Calculated properties

SbBP2 (P3m1)
functional: PBEsol
cell volume per atom: 17.2 Å³ per atom

Ti3VC2N2 (Cm)
functional: optB88-vdW
theoretical energy gap: 0.00 eV

ordered Ta0.5Nb0.5N (Imm2)
functional: r2SCAN
bulk modulus: 344 GPa

YIn2GaN4 (I4/mmm)
functional: PBEsol
cell volume per atom: 12.3 Å³ per atom

Mg2TiGeO6 (R3)
functional: rigid-ion Morse (force field)
lowest ω_opt(Γ) (< 0 if imaginary): 208.3 cm⁻¹

ordered W0.75Mo0.25S1.75Se0.25 (P3m1), (0001) in-plane biaxial strain of +2%
functional: optB88-vdW
cell volume per atom: 19.4 Å³ per atom

NaMnSiO4 (Pnma)
functional: PBE+U
net magnetic moment μ: 0.57 μB per atom

BAl6PAs6 (Imm2)
functional: WC
reciprocal of the direction-averaged inverse hole effective mass: 0.261 mₑ

Y2Sc2InN5 (R3m)
functional: SevenNet-l3i5 (machine-learned potential)
formation energy per atom: -1.39 eV atom⁻¹

MnCo7 (P4/mmm), (001) in-plane biaxial strain of +2.4%
functional: MEAM (force field)
cell volume per atom: 11.3 Å³ per atom

Ru2PtNi (P3m1), (0001) in-plane biaxial strain of -1%
functional: LDA
average band velocity magnitude at EF: 3.217 10⁵ m/s

lanthanum hexaboride (LaB6) (Pm-3m)
functional: PET-OMat-S (machine-learned potential)
cell volume per atom: 10.2 Å³ per atom
experiment: volume 10.26 Å³/atom (diffraction)

ordered AlP0.5As0.5 (P-4m2), +1% uniaxial deformation along [110]
functional: PBEsol
remark: without LO-TO splitting
top zone-centre optical mode: 434 cm⁻¹

ordered W0.5Mo0.5O3 (Pmma)
functional: PBEsol
unit-cell parameter a: 5.365 Å
length of lattice vector b: 3.794 Å
unit cell dimension c: 10.73 Å
theoretical density: 5.713 g/cm^3
avg. NN distance rNN: 1.896 Å

ordered Ga0.25Al0.75N (Pm), (010) in-plane biaxial strain of -2%
functional: PBE+D4
reciprocal of the direction-averaged inverse hole effective mass: 0.672 mₑ

WCrB8 (C2/m), (010) in-plane biaxial strain of +2.4%
functional: PBEsol
cell volume per atom: 8.2 Å³ per atom

In2GaP3 (Imm2), under +3.38% shear between [010] and [100]
functional: PBEsol
energy relative to the unstrained structure: 2.069 meV/atom
shear stress τ: 0.834 GPa

titanium monosilicide (TiSi) (Fm-3m)
functional: PBEsol
density of electronic states g(E) within roughly 0.2 eV on either side of the Fermi level: 0.300 states/eV per atom
average band velocity magnitude at EF: 3.495 10⁵ m/s

Ba2TiMoO6 (P4/mmm), (001) in-plane biaxial strain of -0.5%
functional: PET-OMAD-S (machine-learned potential)
cell volume per atom: 12.7 Å³ per atom

K6Si2O7 (P21/c), +1.6% uniaxial deformation along [010]
functional: LDA
remark: doubtful
reciprocal of the direction-averaged inverse hole effective mass: 8.236 mₑ

LiFe2ZnAs2 (P4mm), +1% uniaxial deformation along [001]
functional: MACE-MPA-0 (machine-learned potential)
remark: without LO-TO splitting
top zone-centre optical mode: 375 cm⁻¹

tetragonal silicon(IV) sulfide, (001) in-plane biaxial strain of +0.8%
functional: revPBE+D3(BJ)
remark: doubtful: it relaxed to a cell whose proportions differ from the given one's by over 8%
cell volume per atom: 20.1 Å³ per atom
experiment: unstrained SiS2 (I-42d): volume 21.34 Å³/atom (diffraction)

Hf2ZrS6 (P-3m1), +0.75% uniaxial strain along [1-100]
functional: HSE06@PBE
theoretical energy gap: 1.70 eV

Pb3Hf2SnO9 (P4mm)
functional: PBEsol
reciprocal of the direction-averaged inverse hole effective mass: 0.725 mₑ